{"compound": "CaMgAgAuCd", "space_group": "C2221", "system": "on the lattice of CaMgAgAuZn", "method": "DFT (PBEsol)", "density of states N(E) averaged over approximately EF ± 0.2 eV [states/eV per atom]": 0.485}
{"compound": "Al2Sc2GeO8", "space_group": "C2/m", "method": "DFT (PBEsol)", "remark": "doubtful: the cell and its end members may not have kept one structure", "E_mix (ref. Al4GeO8 and Sc4GeO8, both C2/m) [meV atom⁻¹]": 55.98}
{"compound": "TaNbRu", "space_group": "Fmm2", "method": "DFT (r2SCAN)", "density of states N(E) averaged over approximately EF ± 0.4 eV [states/eV per atom]": 0.824, "ω_max(Γ) of the simulation cell [cm-1]": 247.0, "E_mix (ref. Ta2Ru and Nb2Ru, both I4/mmm) [meV atom⁻¹]": -1.607}
{"compound": "AuAg2Pt3Ca3Sr3", "space_group": "C2", "method": "optB88-vdW", "density of states N(E) averaged over approximately EF ± 0.4 eV [states/eV per atom]": 0.413}
{"compound": "Hg2BeMgS4", "space_group": "I-42m", "method": "DFT (PBEsol)", "harmonic average of the effective mass of holes over crystal directions [m₀]": 0.319, "polycrystalline shear modulus in the Voigt-Reuss-Hill approximation [GPa]": 22.87, "modulus of elasticity (Hill average) [GPa]": 61.62, "single-crystal elastic constant C11 [GPa]": 90.10, "single-crystal elastic constant C12 [GPa]": 58.13}
{"compound": "FeTiF6", "space_group": "P-1", "system": "on the lattice of MnTiF6", "method": "DFT (PBEsol)", "magnetic moment [Bohr magnetons per atom]": 0.0}
{"compound": "LaLiNI", "space_group": "R3m", "method": "DFT (PBEsol)", "V/N [Å^3/atom]": 23}
{"compound": "GaZn2AuSr", "space_group": "I4mm", "method": "r²SCAN+rVV10+SOC", "E_f [eV/atom]": -0.5}
{"compound": "Pb5Sb2OTe", "space_group": "P4/mmm", "method": "hybrid DFT (HSE06)", "density of states N(E) averaged over approximately EF ± 0.2 eV [states/eV per atom]": 0.104}
{"compound": "BiSr2LiO", "space_group": "P4/mmm", "method": "PBEsol+D3(BJ)", "lowest zone-center optical phonon frequency (negative if imaginary) [cm-1]": 60.49}
{"compound": "GaZr4SiC2", "space_group": "P-6m2", "method": "PET-OMAD-S (machine-learned potential)", "remark": "without LO-TO splitting", "highest-frequency Γ mode without LO–TO splitting [cm-1]": 577}
{"compound": "Au2CaSiS4", "space_group": "Pmn21", "method": "DFT (r2SCAN)", "low-frequency dielectric constant": 10}
{"compound": "GaP (gallium monophosphide)", "method": "r²SCAN+D3(BJ)-ATM", "V/N [Å^3/atom]": 20, "measured": "volume = 20.24 Å³/atom (diffraction)"}
{"compound": "CuAl2-type CuIn2", "space_group": "I4/mcm", "system": "+3% shear strain between [001] and [100]", "method": "HISS", "density of states N(E) averaged over approximately EF ± 0.2 eV [states/eV per atom]": 0.257, "total energy per atom referenced to zero strain [meV atom⁻¹]": 2.335, "shear stress τ [GPa]": 0.907}
{"compound": "TaSiP", "space_group": "P4/nmm", "method": "DFT (PBEsol)", "V/N [Å^3/atom]": 15}
{"compound": "SnAu2Li", "space_group": "Fm-3m", "method": "DFT (r2SCAN)", "E_f [eV/atom]": -0.4}